Formula & Space group & System & Functional & Remark & Result & measured \\
\hline
Pt3Al4 & R-3m & on the lattice of Rh3Al4 & vdW-DF-C09 & - & density of states within about 0.2 eV of the Fermi level 0.340 states/eV per atom & - \\
TiAl3-type InPd3 & No. 139 & +3% uniaxial strain along [100] & DFT-LDA & - & density of states within about 0.2 eV of the Fermi level 0.406 states/eV per atom; mean Fermi velocity 6.340 10⁵ m/s & - \\
YPt2B2C & I4/mmm & +1% uniaxial strain along [001] & r²SCAN+SOC & - & density of states within about 0.2 eV of the Fermi level 0.345 states/eV per atom; energy relative to the unstrained cell 1.250 meV/atom; uniaxial stress, positive in tension 3.150 GPa & - \\
MoS2Se2Ti & No. 156 & -1.5% uniaxial strain along [11-20] & DFT-LDA & - & density of states within about 0.2 eV of the Fermi level 0.271 states/eV per atom; energy relative to the unstrained cell 2.075 meV/atom; uniaxial stress, positive in tension -2.394 GPa & - \\
V2Si & I4/mmm & - & WC & - & density of states within about 0.2 eV of the Fermi level 0.598 states/eV per atom; mean Fermi velocity 3.285 10⁵ m/s & - \\
BIr3Sm & No. 221 & +1.5% biaxial strain in the (001) plane & r2SCAN meta-GGA & doubtful: the cells may be in different spin or electronic states, so their differences needn't come from the stated change & density of states within about 0.2 eV of the Fermi level 0.939 states/eV per atom; spin polarisation near the Fermi level 43.12 %; largest spin moment on one atom 5.006 μB; energy relative to the unstrained cell -29.37 meV/atom & - \\
AlBGa3Sb5 & No. 160 & - & r²SCAN+SOC & - & density of states within about 0.2 eV of the Fermi level 0.020 states/eV per atom & - \\
Ge2TaVZr2 & No. 71 & - & SG4 & - & density of states within about 0.2 eV of the Fermi level 0.505 states/eV per atom & - \\
GePtTi & No. 129 & +2.25% biaxial strain in the (001) plane & WC & - & density of states within about 0.2 eV of the Fermi level 0.415 states/eV per atom & - \\
HfPtS3Te & No. 156 & on the lattice of TiPtS3Te & rev-vdW-DF2 & - & density of states within about 0.2 eV of the Fermi level 0.231 states/eV per atom & - \\
AlTa2W5 & No. 6 & - & DFT (PBEsol) & - & density of states within about 0.2 eV of the Fermi level 0.650 states/eV per atom & - \\
BiLa2Te2Y & No. 44 & - & AM05 & - & density of states within about 0.2 eV of the Fermi level 0.581 states/eV per atom & - \\
ordered TiP0.5Sb0.5 & No. 194 & +2% uniaxial strain along [11-20], other dimensions held & MVS & - & density of states within about 0.2 eV of the Fermi level 0.357 states/eV per atom & - \\
Ni3Ir2Co5 & P3m1 & on the lattice of Ru3Ir2Co5 & DFT (PBEsol) & - & density of states within about 0.2 eV of the Fermi level 1.327 states/eV per atom; spin polarisation near the Fermi level -36.75 %; largest spin moment on one atom 1.767 μB & - \\
manganese aluminum boride MAB phase & - & - & TASK & - & density of states within about 0.2 eV of the Fermi level 0.518 states/eV per atom; spin polarisation near the Fermi level -51.73 %; largest spin moment on one atom 2.613 μB & ordered moment = 0.71 μB (for Mn, 1.6 K, neutron powder diffraction) \\
Ag2Au2Sn3 & No. 38 & - & r2SCAN meta-GGA & - & density of states within about 0.2 eV of the Fermi level 0.341 states/eV per atom & - \\
PtZn7 & No. 225 & +1.5% biaxial strain in the (110) plane & r2SCAN meta-GGA & - & density of states within about 0.2 eV of the Fermi level 0.227 states/eV per atom & - \\
AuAg & Pm-3m & - & BEEF-vdW & - & density of states within about 0.2 eV of the Fermi level 0.272 states/eV per atom; energy relative to the I41/amd structure 36.10 meV/atom & - \\
CrNiSn & No. 216 & - & MS-PBEl & not the ground state & density of states within about 0.2 eV of the Fermi level 1.045 states/eV per atom; mean Fermi velocity 3.390 10⁵ m/s; spin polarisation near the Fermi level 24.51 %; largest spin moment on one atom 3.341 μB & - \\
La2Cu3AlSn4 & P-4m2 & - & DFT (PBEsol) & - & density of states within about 0.2 eV of the Fermi level 0.240 states/eV per atom & - \\
PbPd7 & No. 225 & - & DFT (PBEsol) & - & density of states within about 0.2 eV of the Fermi level 1.273 states/eV per atom & - \\
Ag3F6Rb & No. 65 & on the lattice of KAg3F6 & SOGGA & - & density of states within about 0.2 eV of the Fermi level 0.408 states/eV per atom & - \\
Al6NiTi & No. 12 & at 10 GPa & r2SCAN meta-GGA & - & density of states within about 0.2 eV of the Fermi level 0.363 states/eV per atom & - \\
As2Ba2OPb2 & No. 139 & on the lattice of Ba2Ca2As2O & r2SCAN meta-GGA & - & density of states within about 0.2 eV of the Fermi level 0.100 states/eV per atom & - \\